amorphous Al2O3 surface bearing 7.2 OH groups per nm², reaction O-H* + Mo(MeCp)(CO)2(NO) → O-Mo(CO)2(NO)* + MeCpH (Mo(MeCp)(CO)2(NO) = dicarbonyl(methylcyclopentadienyl)(nitrosyl)molybdenum) at a full inhibitor layer of (dimethylamino)trimethylsilane (bound by SiMe3(NMe2) + H* → SiC3H9* + C2H7N; 2.7 per nm²), less one molecule per cell,, 1.11 nm² cell by optB88-vdW//r2SCAN+rVV10 (remark: not checked against measurements; one patch of a glass that a learned potential made; the slab has a lower form) => ΔE, separated reactants → adsorbed products 0.01 eV, ΔEr for non-interacting reactants going to non-interacting products 0.71 eV
a-In–Ga–Zn–O with cation ratio In:Ga:Zn = 2:3:1, Zn atom (bonded to 4 O; 3.45 Å from the defect) at an O vacancy (charge +2; the missing O was bonded to 2 Ga and 1 Zn; nearest metals Zn at 1.6 Å, Ga at 2.4 Å, Ga at 2.7 Å, Zn at 3.5 Å and Ga at 3.5 Å) by HSE06 on r2SCAN geometries (remark: such values missed their lab check; a learned potential made the glass; the sign means little, as η is near 1) => zinc-67 quadrupolar coupling C_Q 22.7 MHz
the gas-phase dissociative ionization e⁻ + SeOF3 → SeF3 + O⁺ + 2 e⁻ by r2SCAN-D4//ωB97X-D3(BJ) (remark: not checked against measurements) => thermochemical threshold at 0 K 16.60 eV
shorted FeCAP made of (001)-oriented Pca21 Hf0.5Zr0.5O2 and Cu(111) electrodes, 8 cation planes thick, ordered alloy, fcc Cu strained to fit the film, abrupt single-domain model, polarization counted from cubic fluorite by r2SCAN+rVV10 (remark: this method missed its lab check; includes any change in the interface's bonding) => switching-induced shift of the electron injection barrier (P away from minus toward the electrode) -0.47 eV, thick-film-scaled ΔΦB for electrons (P away from electrode − P toward electrode) -0.40 eV, effective screening length of the electrodes -0.033 Å
TiNiGe in Pnma, axes b < a < c by r²SCAN => a-axis length 6.230 Å, cell length b 3.723 Å, length of lattice vector c 7.093 Å [lab value: a = 6.244, b = 3.747, c = 7.147 Å (powder, experimental cell quoted from ICSD 53862, on the paper's own axes)]
a single Co adatom on one layer of pseudomorphic Pt on Ru(0001) by GGA-PBEsol (remark: the same calculation in r2SCAN+rVV10 missed its lab check on metal adatoms; the added element's arrangement is assumed) => atomic adsorption energy with respect to the isolated atom (negative means binding) -3.806 eV
scission of the boron–fluorine bond of the anion [B(OH)F2-F]⁻ by aqueous OH⁻, 3 further explicit waters, etchant at 1 mol/L, dissociative path by DLPNO-CCSD(T)/CBS//B3LYP-D4 plus ωB97M-V/SMD solvation (remark: this method missed its lab check; continuum solvation is poor at so high a charge) => Gibbs free energy of association of the separated reactants into the reactant complex at 25 °C 34.8 kJ/mol, Gibbs energy of the first transition state relative to the separated reactants (B-F breaks, 25 °C) 87.4 kJ/mol, ΔG(separated reactants → intermediate) for bond cleavage without replacement at 25 °C 66.3 kJ/mol, ΔG of TS2 vs. separated reactants (B–O formation, 25 °C) 91.3 kJ/mol, G(product complex) − G(separated reactants) at 25 °C -4.8 kJ/mol
gaseous SiCl2(OiPr), name: dichloro(isopropoxo)silicon by CCSD(T)//ωB97X-D3(BJ) (remark: not checked against measurements) => VIE 8.39 eV, AIE 7.02 eV, vertical first electron affinity 1.36 eV, EA_ad 2.59 eV, VDE (anion) 3.56 eV
Si, substitutional manganese, neutral, 3 unpaired electrons, 1e20 defects/cm³ by PBEsol (partly with r2SCAN force constants) + T-matrix and Boltzmann transport (remark: the same calculation in r2SCAN missed its lab check; leaves out scattering by the defect's spin or reorientation; rough, as its electronic state depends on the k-points; rough, as an atom is too loosely held to be harmonic) => average phonon-defect scattering rate at 1 THz 790 ns⁻¹, average phonon-defect scattering rate at 1.5 THz 100 ns⁻¹, average phonon-defect scattering rate at 2 THz 55 ns⁻¹, average phonon-defect scattering rate at 3 THz 190 ns⁻¹, average phonon-defect scattering rate at 4 THz 120 ns⁻¹, average phonon-defect scattering rate at 6 THz 120 ns⁻¹
pristine anatase TiO2(101), reaction Ti(acac)4* + 4 H* (on O) → Ti vacancy holding 4 H + Ti(acac)4(g) at a top Ti atom (originally bonded to 5 O), 1.55 nm² cell by ωB97M-V//r2SCAN+rVV10 (remark: not checked against measurements; crowded by its periodic images) => desorption energy of the etching product 3.63 eV
FeB-type TiSi in Pnma by RPBE (remark: not checked against measurements) => ballistic-limit conductance per cross-sectional area, current crossing the (001) plane 0.232 ×10¹⁵ S/m², ballistic-limit conductance per cross-sectional area, current crossing the (100) plane 0.236 ×10¹⁵ S/m², ballistic-limit conductance per cross-sectional area, current crossing the (010) plane 0.247 ×10¹⁵ S/m², ballistic-limit conductance per cross-sectional area, current crossing the (110) plane 0.242 ×10¹⁵ S/m², ballistic-limit conductance per cross-sectional area, current crossing the (101) plane 0.239 ×10¹⁵ S/m², ballistic-limit conductance per cross-sectional area, current crossing the (011) plane 0.246 ×10¹⁵ S/m²
monoclinic HfO2 in P2_1/c, hafnium-site silicon, net spin 1 μB at charge -1 and 0 μB at charge -2 by r²SCAN (remark: the host also self-traps holes; such values missed their lab check) => PL band width W(0 K) for hole capture by the -2 state 0.59 eV